Computed values

With PBE+D3(BJ), we obtain for a Br substitutional on S (next to 2 Sn and 1 Zr) in ZrSnS4 (P2/m, no. 10) (substitution level 1/16) a substitution energy E_sub of -0.79 eV.
With GGA-PBEsol, we obtain for Ta2NbMoC3 (Pm) an E_f of -0.48 eV/atom.
Calculations on a nanosheet of NaTiWO4 (P3m1, no. 156) (2 monolayers) with PBE+D3(BJ) yield a net magnetic moment μ of 0.10 μB/atom.
Calculations on a full-Heusler VCo2Si(1 1 0) slab (4.0 Å thick film) with GGA-PBE yield a net magnetic moment μ of 0.21 μB/atom.
Calculations on ordered W0.5Mo0.5Te0.75S0.25Se (Pm, no. 6) with revTPSS (remark: doubtful: it includes the strain energy of another functional's geometry) yield an E_f of -0.48 eV/atom.
Calculations on an Ag2CO3(0 0 1) slab (P21/m, no. 11) (15.0 Å thick film) with RPBE (remark: doubtful: it includes the strain energy of another functional's geometry) yield a surface formation energy of 0.32 J/m2.
With GGA-PBE, we obtain for Mn substituting for Fe in bcc Fe (Im-3m) (1 in 32) a N(E) within ~0.4 eV of EF of 0.936 states/eV per atom, a spin polarization near the Fermi level of 34.69 %, a total spin moment ms of the cell of 67.84 Bohr magnetons and a largest on-site spin moment of 2.397 Bohr magnetons.
Calculations on a neutral Zn vacancy (next to 3 Se and 1 Te) in Zn2HgSeTe2 (P3m1) (24-atom cell, from the pure elements) with revPBE (remark: doubtful: it includes the strain energy of another functional's geometry) yield a formation energy of 1.78 eV.
Calculations on RuSeTe (Pmn21, no. 31) with PET-OMAD-S (machine-learned potential) yield a K0 of 120 GPa.
With r²SCAN, we obtain for antifluorite K2Te an E_f of -1.22 eV/atom.
Calculations on an ordered Si0.75Ge0.25(0 1 0) slab (Imm2, no. 44) (H-terminated 12.9 Å slab) with GGA-PBE yield a surface formation energy with respect to the bulk and H2 molecules of 0.191 J/m2.
With GGA-PBEsol, we obtain for a Cd substitutional on Sc in Sc2GaN3 (Cmc21, no. 36) (substitution level 1/12) a substitution energy E_sub of 5.74 eV.
Calculations on the (11-20) surface of ZrTiN2 (R-3m) (7.8 Å film) with GGA-PBE yield a WF of 2.81 eV.
With GGA-PBEsol, we obtain for ordered YSc1.5In0.5N3 (Cm, no. 8) a calculated energy band gap of 0.62 eV.
With PET-MAD-S 1.6 (machine-learned potential), we obtain for a neutral vacancy on the W sublattice (next to 8 Ge and 2 Si) in WGeSi (Cm, no. 8) (36 atoms per supercell, pure elements as reference) a formation energy of 1.99 eV.
Calculations on Ca3NiTiO6 (R-3c, no. 167) with GGA-PBEsol yield a largest on-site spin moment of 1.453 Bohr magnetons.
Calculations on an ordered InP0.5Sb0.5(11-20) slab (R3m, no. 160) (6.6 Å thick film) with GGA-PBE (remark: doubtful: it includes the strain energy of another functional's geometry) yield a surface formation energy of 0.41 J/m2.
Calculations on a nanosheet of alpha-SnSe (1 ML) with WC yield a calculated lowest direct bandgap of 0.943 eV. When bulk SnSe (orthorhombic (GeS-type, Pnma)) is measured, the smallest direct gap is 1.07 eV (single crystal, 20 K, photoreflectance).
With GGA-PBEsol, we obtain for a Ti2CN(0 0 1) slab (Pmmn, no. 59) (18.1 Å thick film) a surface formation energy of 4.04 J/m2.
Calculations on a Ge substitutional on Ga (next to 8 Ga, 3 W and 1 Zr) in ZrWGa6 (C2/m, no. 12) (16.7% Ge substitution) with r²SCAN yield a N(E) within ~0.4 eV of EF of 0.404 states/eV per atom.
Calculations on a simple cubic Ge(0 0 1) slab (8.1 Å thick film) with MACE-MPA-0 (machine-learned potential) yield a surface formation energy of 0.40 J/m2. In experiments on Ge (Fd-3m), the surface energy is 1.06 J/m² ({111} implied).
With GGA-PBE, we obtain for ordered Mg0.5Zn0.5Se (P4/mmm, no. 123) a volume per atom of 20.2 Å³/atom.
Calculations on Ga5AlAsSb5 (Cm, no. 8) with GGA-PBEsol (remark: doubtful: it includes the strain energy of another functional's geometry) yield an E_f of -0.12 eV/atom.
Calculations on a neutral Se vacancy in WTaS2Se2 (P-6m2) (24-atom cell, from the pure elements) with PET-OMat-S (machine-learned potential) (remark: doubtful: it includes the strain energy of another functional's geometry) yield a formation energy of 2.13 eV.
Calculations on a PtAu3(0 1 0) slab (C2/m, no. 12) (5.7 Å thick film) with RPBE yield a WF of 4.69 eV.
Calculations on alpha-Si3N4 (P31c) with rev-vdW-DF2 (remark: doubtful: it includes the strain energy of another functional's geometry) yield an E_f of -1.23 eV/atom. Experiment gives it a formation enthalpy of -850.9 kJ/mol (α).
With optB88-vdW, we obtain for TiS2 (P-3m1) a calculated energy band gap of 0.00 eV. When TiS2 (P-3m1) is measured, the band gap is 0.17 eV (1T).
With PET-MAD-S 1.6 (machine-learned potential), we obtain for an ordered Sr0.5Ca0.5F2(11-20) slab (R-3m, no. 166) (4.0 Å thick film) a surface formation energy of 0.59 J/m2.
Calculations on In4AlGaP2As4 (P1) with GGA-PBE (remark: doubtful: it includes the strain energy of another functional's geometry) yield an E_f of -0.29 eV/atom.
With Stillinger-Weber (force field), we obtain for ordered CdS0.5Te0.5 (P3m1, no. 156) a volume per atom of 29.1 Å³/atom.
Calculations on a Zn substitutional on Mn (site 1 of 2) in hausmannite (Mn3O4) (8.33% Zn substitution) with r²SCAN (remark: not the ground state) yield a length of lattice vector a of 5.778 Å, a c-axis length of 9.390 Å, a ⟨d⟩ from the doped site to its 4 NNs of 1.989 Å and a per-atom volume change ΔV/V0 of -1.053 %.
Calculations on a HfGeO4(1 0 0) slab (Cmmm, no. 65) (6.5 Å thick film) with r²SCAN yield an electron affinity of 6.15 eV.